According to DFT-r2SCAN, WMoN2 (P3m1) (P3m1 order with 12% unlike pairs) has a cell volume per atom of 10.1 Å3/atom. Measurements on ZnSnAs2 (I-42d) find a volume of 25.04 Å³/atom (diffraction). According to DFT (LDA), tetragonal zinc tin arsenide (P-4m2, no. 115) has a cell volume per atom of 24.9 Å3/atom. According to DFT-PBEsol, monoclinic ordered Ta0.2Nb0.8N (C2/m, no. 12) (at 10 GPa) has a cell volume per atom of 10.2 Å3/atom. According to DFT-PBE, tetragonal ordered Hf0.75Zr0.25O2 (P-4m2, no. 115) (+0.5% uniaxial strain along [100]) has a cell volume per atom of 11.3 Å3/atom. At the DFT-PBEsol level, orthorhombic GeVCSn (Pmm2, no. 25) shows a cell volume per atom of 18.6 Å3/atom. According to DFT-PBEsol, B20 iron monosilicide has a cell volume per atom of 10.8 Å3/atom. According to DFT-PBE, trigonal HfTaNbC3 (hafnium tantalum niobium carbide) (P-3m1, no. 164) (P-3m1 order with 0% unlike pairs) has a cell volume per atom of 11.7 Å3/atom. In the lab, Nb (Im-3m) shows a volume of 18.56 Å³/atom (diffraction). According to GFN1-xTB (tight binding), fcc niobium metal has a cell volume per atom of 19.1 Å3/atom. According to MACE-MPA-0 (machine-learned potential), orthorhombic Ti3V2N5 (titanium vanadium nitride) (Immm, no. 71) has a cell volume per atom of 9.1 Å3/atom. Experiment gives Co (Fm-3m) a volume of 11.17 Å³/atom (diffraction). At the optB86b-vdW level, cubic cobalt (Im-3m, no. 229) shows a cell volume per atom of 10.7 Å3/atom. At the DFT (LDA) level, cubic Na3Hg intermetallic (Fm-3m, no. 225) shows a cell volume per atom of 24.2 Å3/atom. Measurements on unstrained Ni (Fm-3m) find a volume of 10.94 Å³/atom (diffraction). According to revPBE, hexagonal close-packed nickel (-1.5% biaxial strain in the (0001) plane) has a cell volume per atom of 10.8 Å3/atom. According to MACE-MPA-0 (machine-learned potential), rhombohedral ordered PbS0.5Se0.5 (R-3m, no. 166) (+3% uniaxial strain along [0001]) has a cell volume per atom of 29.0 Å3/atom. According to PET-OMat-S (machine-learned potential), rhombohedral Fe6TeSe5 (R3, no. 146) (at 4 GPa) (remark: doubtful: it relaxed to a cell whose proportions differ from the given one's by over 8%) has a cell volume per atom of 15.1 Å3/atom. Experiment gives unstrained AlN (P63mc) a volume of 10.43 Å³/atom (diffraction). According to PBE+D2, cubic aluminum nitride (Fm-3m, no. 225) (+1.6% biaxial strain in the (111) plane) has a cell volume per atom of 8.5 Å3/atom. At the DFT-r2SCAN level, orthorhombic nickel carbide (Pnma, no. 62) (+3.6% uniaxial strain along [001]) shows a cell volume per atom of 9.2 Å3/atom. At the DFT-r2SCAN level, orthorhombic MgZnHgTe3 (magnesium zinc mercury telluride) (Imm2, no. 44) shows a cell volume per atom of 32.5 Å3/atom. Experimentally, CsI3 (Pnma) has a volume of 47.45 Å³/atom (diffraction). According to PBE+D3(BJ), tetragonal cesium triiodide (I4/mmm, no. 139) has a cell volume per atom of 42.3 Å3/atom. According to DFT (LDA), orthorhombic HfPtSi2 (hafnium platinum silicide) (Pmc21, no. 26) (-1.2% biaxial strain in the (010) plane) (remark: doubtful: it relaxed to a cell whose proportions differ from the given one's by over 8%) has a cell volume per atom of 15.5 Å3/atom. At the DFT-PBE level, SnGe3O8 (C2/m) (+0.5% biaxial strain in the (001) plane) shows a cell volume per atom of 10.5 Å3/atom. According to SevenNet-0 (machine-learned potential), monoclinic Pd3Bi2S2 (palladium bismuth sulfide) (C2/m, no. 12) has a cell volume per atom of 21.5 Å3/atom. According to rVV10, orthorhombic ordered W0.25Mo0.75SeTe (Imm2, no. 44) (+2.25% biaxial strain in the (010) plane) has a cell volume per atom of 24.8 Å3/atom. According to r2SCAN+D4, monoclinic CuGaSiO4 (Cc, no. 9) (-1% biaxial strain in the (001) plane) has a cell volume per atom of 11.0 Å3/atom. According to DFT (LDA), rhombohedral CdZnAsI (R3m, no. 160) (-3% biaxial strain in the (0001) plane) has a cell volume per atom of 27.0 Å3/atom. At the DFT (LDA) level, monoclinic ordered In2S2.5Se0.5 (C2, no. 5) (+0.5% uniaxial strain along [100]) shows a cell volume per atom of 22.0 Å3/atom. At the DFT-PBE level, monoclinic ordered GaAs0.25Sb0.5P0.25 (Pm, no. 6) shows a cell volume per atom of 26.1 Å3/atom. In the lab, unstrained LaGaO3 (R-3c) shows a volume of 11.91 Å³/atom (diffraction). According to DFT-PBE, rhombohedral LaGaO3 (R-3c) (+1.5% uniaxial strain along [0001]) has a cell volume per atom of 12.3 Å3/atom. At the MACE-MPA-0 (machine-learned potential) level, orthorhombic ordered MgS0.6Se0.2Te0.2 (Imm2, no. 44) shows a cell volume per atom of 26.2 Å3/atom. According to DFT-PBEsol, trigonal Au5Ag6In3 intermetallic (P3m1, no. 156) has a cell volume per atom of 18.0 Å3/atom. According to DFT-PBE, HfZr3O8 (P-4m2) (-1.6% uniaxial strain along [001]) has a cell volume per atom of 11.3 Å3/atom. According to DFT-PBEsol, orthorhombic titanium monosilicide (Cmmm, no. 65) has a cell volume per atom of 14.1 Å3/atom. According to DFT-r2SCAN, monoclinic Cd3SeTe2 (C2/m, no. 12) has a cell volume per atom of 26.5 Å3/atom.